At the r²SCAN level, CsCl-type FeCo shows a magnetic moment per atom of 2.41 μ_B/atom. Measurements on it find a saturation moment per atom of 2.35 μB (CsCl type (B2), atomically ordered).

At the GGA-PBEsol level, hexagonal Au8In3Bi in P-6m2, #187 (remark: doubtful: it includes the strain energy of another functional's geometry) shows a ΔEf of 0.00 eV per atom.

At the LAK level, tetragonal iron disilicide (FeSi2) in P4/mmm, #123 (+1.5% uniaxial strain along [100]) shows a cell volume per atom of 12.5 Å³/atom. When unstrained FeSi2 (P4/mmm) is measured, the volume is 12.47 Å³/atom (diffraction).

According to r2SCAN+rVV10, monoclinic ordered WS0.25Se1.75 in Cm, #8 (+3% uniaxial strain along [100]) has a cell volume per atom of 21.0 Å³/atom.